Simulation summary

Crystal & Symmetry & System & Method & Result & expt. \\
\hline
CuW2Ta & F-43m & - & PET-OMAD-S (machine-learned potential) & VRH shear modulus G 36.40 GPa; VRH-averaged elastic modulus E 103.7 GPa; elastic stiffness c11 232.1 GPa; elastic stiffness c12 229.3 GPa; elastic stiffness c44 114.7 GPa; ν (Hill average) 0.425 & - \\
zircon-type VYO4 & - & - & GGA-PBEsol & elastic stiffness c33 316.0 GPa; elastic stiffness c44 45.89 GPa; ν (Hill average) 0.337; longitudinal wave velocity of the polycrystalline aggregate 6.927 km s⁻¹; speed of sound (shear waves, polycrystal) 3.438 km s⁻¹; θ_D from elastic constants 486.7 K & C33 = 313.7 GPa (zircon, 300 K, ultrasonic), C44 = 48.3 GPa; VYO4 (I41/amd): Poisson's ratio = 0.33 (single crystal, Nd-doped) \\
ZrAlCSi & P4/mmm & - & GGA-PBEsol & minimum optical phonon frequency ω_min at the Γ point (imaginary modes negative) -274.1 1/cm & - \\
rock-salt BaTe & Fm-3m & uniaxial strain ∥ [001]: +1.5%, transverse dimensions constant & GGA-PBEsol & mean nearest-neighbour (NN) spacing 3.472 angstrom; shortest Ba nearest-neighbour distance 3.472 angstrom; longest Ba bond length in the first coordination shell 3.524 angstrom & - \\
ZnTe & F-43m & at 2 GPa & GW (G0W0@PBE) & calculated electronic band gap 2.47 eV & ZnTe (cubic, F-43m) at ambient pressure: band gap = 2.2 eV (298 K) \\
chalcopyrite SnZnP2 & - & - & LDA & calculated electronic band gap 0.92 eV & band gap = 1.66 eV \\
AlScN2 & P-4m2 & +1.5% equibiaxial strain in (100), other strain components zero & GGA-PBEsol & mean nearest-neighbour (NN) spacing 1.985 angstrom; shortest Al nearest-neighbour distance 1.946 angstrom; longest Al bond length in the first coordination shell 1.961 angstrom & - \\
B2NAs & P-4m2 & under biaxial strain of -1% in the (001) plane & LDA & volume per atom 9.2 Å3/atom & - \\
CuBr & P63mc & - & GGA-PBE & m_h* (harmonic average over directions) 0.489 m₀ & CuBr (F-43m): hole mass = 1.4 m_e \\
NiAs-type VP & P63/mmc & - & r²SCAN & ρλ product along [001] 12.66 10⁻¹⁶ Ω m² & - \\
Sn3Au & Pm-3m & - & PET-OMAD-S (machine-learned potential) & elastic stiffness c11 60.64 GPa; elastic stiffness c12 64.50 GPa; elastic stiffness c44 12.51 GPa & - \\
Rh2YGe2 & I4/mmm & - & r²SCAN+rVV10 & volume per atom 17.3 Å3/atom & volume = 17.18 Å³/atom (diffraction) \\
CuCaSe2 & P4/mmm & - & LDA & heat of formation -0.91 eV/atom & - \\
L1₂-ordered Pt3Ag & - & - & EAM (force field) & volume per atom 15.1 Å3/atom & volume = 14.83 Å³/atom (diffraction) \\
AuAg2Ga & P-6m2 & - & GGA-PBEsol & minimum optical phonon frequency ω_min at the Γ point (imaginary modes negative) 49.30 1/cm; phonon-limited in-plane resistivity ρ_ab at 300 K 6.277 μΩ cm; phonon-induced electrical resistivity in the c direction at 300 K 6.519 μΩ cm; dimensionless electron–phonon coupling λ_el-ph 0.291; electronic mean free path at T = 300 K 19.40 nm & - \\
CdCl2 & R-3m & +1.6% uniaxial strain along [11-20] & PBE+D3(BJ) & energy relative to the unstrained structure 0.675 meV atom⁻¹; uniaxial stress (tension positive) 0.651 GPa & - \\
zinc-blende InP & - & under biaxial strain of +0.75% in the (111) plane & GGA-PBEsol & lattice parameter along the a axis 5.902 angstrom; density 4.711 g cm⁻³; mean nearest-neighbour (NN) spacing 2.549 angstrom; shortest In nearest-neighbour distance 2.549 angstrom; longest In bond length in the first coordination shell 2.558 angstrom; strain perpendicular to the (111) plane -0.462 % & unstrained InP (cubic, F-43m): a = 5.869 Å, density = 4.81 g/cm³ (300 K) \\
TiIr3 & I4/mmm & - & GGA-PBEsol & ρ × λ (directional average) 8.729 10⁻¹⁶ Ω m²; in-plane ρ_0 × λ (⊥ c) 8.865 10⁻¹⁶ Ω m²; ρλ product along [001] 8.468 10⁻¹⁶ Ω m²; ν (Hill average) 0.254; longitudinal wave velocity of the polycrystalline aggregate 5.589 km s⁻¹; speed of sound (shear waves, polycrystal) 3.207 km s⁻¹ & - \\
ZnHgSe2 & P3m1 & - & PBE+D3(BJ) & bulk modulus B 53 GPa & - \\
B2 AlIr & - & - & GGA-PBEsol & lattice parameter along the a axis 2.989 angstrom; density 13.63 g cm⁻³; mean nearest-neighbour (NN) spacing 2.589 angstrom; mean interatomic distance between iridium and its 8 nearest neighbouring atoms 2.589 angstrom & a = 2.983 Å (powder), density = 13.709 g/cm³ (X-ray) \\
InGa2Sb3 & I-4m2 & - & GGA-PBEsol & density 5.615 g cm⁻³; mean nearest-neighbour (NN) spacing 2.686 angstrom; lattice parameter along the a axis 4.421 angstrom; unit cell dimension c 18.75 angstrom; Sb-site bond length averaged over the 4 nearest neighbours 2.708 angstrom & - \\
AlLiGe & P4/nmm & - & PW91 & heat of formation -0.26 eV/atom & - \\
TiSiC2 & R3m & - & GGA-PBEsol & heat of formation 0.27 eV/atom & - \\
zinc-blende GaP & - & under biaxial strain of +1.6% in the (001) plane & GW (G0W0@LDA) & calculated electronic band gap 1.99 eV & unstrained GaP (sphalerite, F-43m): band gap = 2.24 eV (298 K) \\
Ir2AgNi & P4/mmm & - & r²SCAN & heat of formation 0.45 eV/atom & - \\
Cd2Ca & P6/mmm & - & r²SCAN+SOC & density of states within about 0.4 eV of the Fermi energy 0.532 states/eV per atom & - \\
LaZn & Pm-3m & - & GGA-PBEsol & density of states within about 0.2 eV of the Fermi energy 0.997 states/eV per atom; average Fermi velocity 4.430 10⁵ m/s; VRH shear modulus G 27.27 GPa; VRH-averaged elastic modulus E 69.89 GPa; elastic stiffness c11 73.98 GPa; elastic stiffness c12 42.97 GPa & - \\
AlGaN2 & R-3m & under biaxial strain of +2% in the (11-20) plane & GGA-PBEsol & volume per atom 9.2 Å3/atom & - \\
Al2InSb3 & I-4m2 & - & SCAN & volume per atom 31.0 Å3/atom & - \\
K4HCl3 & Pm-3m & - & GGA-PBEsol & volume per atom 29.0 Å3/atom & - \\
ZnMgO2 & P4/mmm & under biaxial strain of +0.8% in the (110) plane & r²SCAN & volume per atom 9.6 Å3/atom & - \\
Mo & Im-3m & under biaxial strain of +0.8% in the (001) plane & r²SCAN & phonon-limited in-plane resistivity ρ_ab at 300 K 5.681 μΩ cm; phonon-induced electrical resistivity in the c direction at 300 K 5.615 μΩ cm; dimensionless electron–phonon coupling λ_el-ph 0.428; electronic mean free path at T = 300 K 12.83 nm & unstrained Mo (Im-3m): resistivity = 5 μΩ cm (bulk), resistivity = 5.17 μΩ cm (273 K); unstrained Mo (bcc, Im-3m): electron–phonon coupling constant = 0.41 (by McMillan's formula, from McMillan equation with mu* = 0.13) \\